Task: estimate the PBEsol result for CdHgS2 [P3m1] (1 + 1 superlattice).
Answer: mean lattice thermal conductivity at 300 K 2.833 W/(m K), lattice thermal conductivity across the c axis at 300 K 3.135 W/(m K) and mean lattice thermal conductivity at 300 K with a single isotope of each element 2.874 W/(m K)

Task: estimate the PET-MAD-S 1.6 (machine-learned potential) result for cuprite (Cu2O) (+3% equibiaxial strain in (111)).
Answer: mean lattice thermal conductivity at 300 K 4.345 W/(m K), lattice thermal conductivity across the c axis at 300 K 4.973 W/(m K), lattice thermal conductivity along the c axis at 300 K 3.090 W/(m K) and mean lattice thermal conductivity at 300 K with a single isotope of each element 4.407 W/(m K)
When unstrained Cu2O (Pn-3m) is measured, the thermal conductivity is 5.6 W/(m K) (single crystal, 300 K) and the thermal conductivity is 5.6 W/(m K) (single crystal, 300 K). When unstrained Cu2O (cuprite, Pn-3m) is measured, the thermal conductivity is 5.58 W/(m K) (299 K).

Q: What does r2SCAN give for ordered ZnS0.25Se0.75 [P-43m, cubic] (under an applied pressure of 6 GPa)?
A: The mean lattice thermal conductivity at 300 K is 17.24 W/(m K) and the mean lattice thermal conductivity at 300 K with a single isotope of each element is 18.13 W/(m K).

Task: estimate the PET-OMat-S (machine-learned potential) result for MgZn3Se4 [P-43m].
Answer: mean lattice thermal conductivity at 300 K 10.91 W/(m K) and mean lattice thermal conductivity at 300 K with a single isotope of each element 11.47 W/(m K)

Task: estimate the r2SCAN result for KZnP [P63/mmc, hexagonal] (remark: doubtful: two programs disagree under PBEsol).
Answer: mean lattice thermal conductivity at 300 K 7.151 W/(m K), lattice thermal conductivity across the c axis at 300 K 9.347 W/(m K) and mean lattice thermal conductivity at 300 K with a single isotope of each element 7.542 W/(m K)

Q: What does PET-OMat-S (machine-learned potential) give for Cu2ZnSnS4 [I-4]?
A: The mean lattice thermal conductivity at 300 K is 7.723 W/(m K), the lattice thermal conductivity across the c axis at 300 K is 7.816 W/(m K), the lattice thermal conductivity along the c axis at 300 K is 7.536 W/(m K) and the mean lattice thermal conductivity at 300 K with a single isotope of each element is 7.797 W/(m K).
As measured, it has a thermal conductivity of 4.72 W/(m K) (300 K) and a thermal conductivity of 5.1 W/(m K) (single crystal, 295 K, 3-omega method).

Task: estimate the PET-OMAD-S (machine-learned potential) result for ordered AlP0.6As0.4 [Imm2, orthorhombic] (under an applied pressure of 4 GPa).
Answer: mean lattice thermal conductivity at 300 K 31.54 W/(m K) and mean lattice thermal conductivity at 300 K with a single isotope of each element 31.54 W/(m K)

Task: estimate the PBEsol result for ZnGa2O4 spinel.
Answer: mean lattice thermal conductivity at 300 K 23.05 W/(m K) and mean lattice thermal conductivity at 300 K with a single isotope of each element 23.41 W/(m K)
In the lab, ZnGa2O4 (Fd-3m) shows a thermal conductivity of 22.9 W/(m K) (single crystal, 295 K, 2-omega method).